First-principles data

PET-MAD-S 1.6 (machine-learned potential) predicts that WO2 (Fm-3m, #225) (+1% biaxial strain in the (001) plane, other dimensions held) has a lowest optical phonon at the zone centre (negative if imaginary) of 390.6 cm⁻¹.
GFN1-xTB (tight binding) predicts that InAl3BP5 (R3m, #160) has a volume of 20.5 Å³ per atom.
HSEsol predicts that cubic KTaO3 (+3.6% shear strain between [001] and [110]) has a lowest optical phonon at the zone centre (negative if imaginary) of 58.03 cm⁻¹.
GGA-PBEsol predicts that half-Heusler TiIrSb (at 2 GPa) has a volume of 18.8 Å³ per atom.
r2SCAN+D3(BJ)-ATM+SOC gives PdZnAgCu (P4mm, #99) a density of states within about 0.2 eV of the Fermi level of 0.310 states/eV per atom and a mean Fermi velocity of 8.219 10⁵ m/s.
r²SCAN gives Na4AgI5 (Immm, #71) a hole mass (harmonic mean over directions) of 1.290 m_e.
HSE predicts that Hf2GeTiO8 (Cmmm) has an energy of formation of -3.04 eV per atom.
GGA-PBEsol predicts that WGe2 (I4/mmm, #139) (+1% biaxial strain in the (001) plane) (remark: without LO-TO splitting) has a top optical phonon of 269 cm⁻¹.
BEEF-vdW predicts that Ta4Nb7Mo (I4/mmm, #139) has a computed band gap of 0.00 eV.
r²SCAN gives SrCuFeB2 (I-4m2, #119) (remark: without LO-TO splitting) a top optical phonon of 620 cm⁻¹.
HSE predicts that M'-YTaO4 (P2/c, #13) (-0.5% biaxial strain in the (010) plane) has a computed smallest direct gap of 6.143 eV. As measured, unstrained YTaO4 (C2/c) has a band gap of 5.0 eV (transmittance).
DD-RSH-CAM predicts that ZnInAlS4 (I-4, #82) (+1.5% biaxial strain in the (100) plane) has a computed band gap of 3.85 eV.
DFT-LDA predicts that CsScCdCl6 (P312) has an energy of formation of -1.95 eV per atom.
GGA-PBEsol predicts that ordered Sc0.5In0.25Al0.25N (C2/m, #12) has a bulk modulus of 209 GPa.
r²SCAN predicts that ZrSnO4 (Pc, #7) has a lowest optical phonon at the zone centre (negative if imaginary) of 135.9 cm⁻¹.
GGA-PBEsol gives TeO3 (R-3c) (+1.6% uniaxial strain along [0001], other dimensions held) an energy relative to the unstrained cell of 2.111 meV/atom and a uniaxial stress, positive in tension of 3.916 GPa.